PbGe2C in P3m1, #156 by vdW-DF → electronic DOS in a window of about ±0.2 eV centered on the Fermi energy 0.484 states/eV per atom, Fermi-surface average of v_F 5.044 10⁵ m/s
CuAu-type PtNi, at 4 GPa by DFT-PBEsol → electronic DOS in a window of about ±0.2 eV centered on the Fermi energy 1.884 states/eV per atom
RuNi2Sn in Fm-3m, #225 by PBE+rVV10L → electronic DOS in a window of about ±0.2 eV centered on the Fermi energy 1.305 states/eV per atom, Fermi-surface average of v_F 1.530 10⁵ m/s
TaGeSi in I4mm, #107, lattice parameters set to MoGeSi values by DFT-PBE → electronic DOS in a window of about ±0.2 eV centered on the Fermi energy 0.265 states/eV per atom, Fermi-surface average of v_F 8.017 10⁵ m/s
Zr4Al2SbP in Pm, #6, (001) biaxial strain, ε = +1.5% by DFT-PBE → electronic DOS in a window of about ±0.2 eV centered on the Fermi energy 0.325 states/eV per atom, strain energy 4.551 meV atom⁻¹, mean biaxial stress (tension positive) 2.524 GPa
YAu2Si2 in I4/mmm, #139 by vdW-DF2 → electronic DOS in a window of about ±0.2 eV centered on the Fermi energy 0.243 states/eV per atom
Fe2PCl in P4mm, #99, uniaxial [110] strain of +1% by DFT (LDA) → electronic DOS in a window of about ±0.2 eV centered on the Fermi energy 0.759 states/eV per atom, Fermi-surface average of v_F 2.287 10⁵ m/s, degree of spin polarisation around E_F -28.11 %, largest on-site spin moment 2.010 Bohr magnetons
BaSrNb2O6 in Fm-3m, #225, (001) biaxial strain, ε = -2.25% by DFT-PBE → electronic DOS in a window of about ±0.2 eV centered on the Fermi energy 0.238 states/eV per atom, strain energy 18.05 meV atom⁻¹, mean biaxial stress (tension positive) -9.578 GPa
MoReSe3Te in P3m1, #156 by DFT-r2SCAN → electronic DOS in a window of about ±0.2 eV centered on the Fermi energy 0.356 states/eV per atom, degree of spin polarisation around E_F 69.75 %, largest on-site spin moment 0.847 Bohr magnetons
SrPd2As2 in I4/mmm, #139 by DFT-PBE (remark: doubtful: the k-mesh, or the interpolation on it, may be too coarse) → electronic DOS in a window of about ±0.2 eV centered on the Fermi energy 0.392 states/eV per atom
CuAlO2 in P4/mmm by LDA (VWN) → electronic DOS in a window of about ±0.2 eV centered on the Fermi energy 0.251 states/eV per atom, Fermi-surface average of v_F 1.817 10⁵ m/s
ScFeGe in P-62m, +1% biaxial strain in the (10-10) plane by DFT (LDA) → electronic DOS in a window of about ±0.2 eV centered on the Fermi energy 1.132 states/eV per atom, degree of spin polarisation around E_F -51.62 %, largest on-site spin moment 1.735 Bohr magnetons [lab value: unstrained ScFeGe (hexagonal Fe2P-type, P-62m): ordered moment 0.53 μB (single crystal, for Fe, 4 K, single-crystal neutron diffraction)]